Simulation summary

With r²SCAN, we obtain for wurtzite MnTe(11-20) (slab thickness = 6.6 Å) (remark: not the ground state) an ionization energy of 4.89 eV. Experimentally, MnTe (P63mc) has an ionisation energy of 5 eV (film, UPS work function plus XPS valence-band maximum).
Calculations on As_Se (site 2 of 3) in a sheet of PtSSe (1 out of 9) with HSE06 yield a computed largest energy gap near the Fermi level of 1.419 eV and a computed highest occupied to lowest unoccupied eigenvalue gap of 0.000 eV.
With HSE12s, we obtain for Cl3Rb(100) (P-1, no. 2) (slab thickness = 11.0 Å) a computed minimum direct band gap of 3.775 eV.
With PET-OMAD-S (machine-learned potential), we obtain for Ga3RhY2 (P63/mmc, no. 194) a bulk elastic modulus of 94 GPa.
With HISS, we obtain for a neutral Fe vacancy (site 1 of 3) in LaY2Fe9 (R-3m) (36-atom cell) a D(E) averaged from about 0.4 eV below to about 0.4 eV above EF of 0.415 states/eV per atom, a spin polarization P close to the Fermi level of -32.83 %, a total spin magnetic moment of the cell of 59.33 μ_B and a max. atomic spin moment ms of 2.917 μ_B.
Calculations on As substituting for Se (site 3 of 4) in Ta3ReSe8 (Imm2) (12.5% As) with rVV10 yield a D(E) averaged from about 0.4 eV below to about 0.4 eV above EF of 0.440 states/eV per atom.
Calculations on Mg6Ag2Ga (P-3m1) with LDA (remark: doubtful) yield a D(E) averaged from about 0.4 eV below to about 0.4 eV above EF of 0.270 states/eV per atom.
With r2SCAN+D3(BJ), we obtain for the (10-10) surface of Au3CuIn2Sn6 (P-3m1) (3.8 Å film) an E_vac − EF of 4.40 eV.
Calculations on the (100) surface of Co8Sn (I4/mmm) (11.3 Å film) with MACE-MPA-0 (machine-learned potential) yield a surface formation energy of 2.32 J/m^2.
Calculations on In4LaScY2 (R-3m, no. 166) with r²SCAN yield an a-axis lattice constant of 5.313 angstrom, a lattice constant c of 26.24 angstrom, a crystallographic density Dx of 6.376 g/cm³, an avg. NN distance rNN of 3.166 angstrom and a shortest nearest-neighbor distance of 3.144 angstrom.
With PBEsol, we obtain for the (100) surface of Zr4PtZn (C2/m) (21.7 Å film) a D(E) averaged from about 0.2 eV below to about 0.2 eV above EF of 1.030 states/eV per atom.
With PET-OMAD-S (machine-learned potential), we obtain for the (010) surface of CsAsH (C2/m) (14.1 Å film) a surface formation energy of 0.33 J/m^2.
Calculations on Si_Ga (next to 3 As and 1 P) in Al3As4Ga3P2 (Pmm2, no. 25) (1 out of 6) with r²SCAN yield a substitution energy E_sub of 1.79 eV.
With r²SCAN, we obtain for Ag7Sn (Fm-3m, no. 225) an a-axis lattice constant of 8.316 angstrom.
With HSE03, we obtain for Ag_Pd (site 2 of 2) in Ge2NaPd3 (Imma, no. 74) (1 out of 18) a D(E) averaged from about 0.4 eV below to about 0.4 eV above EF of 0.176 states/eV per atom.
With PET-OMat-S (machine-learned potential), we obtain for CoGaNi2Y4 (Pmm2, no. 25) a transverse acoustic velocity vT in polycrystalline form of 1.889 km/s and a ΘD (elastic) of 229.7 K.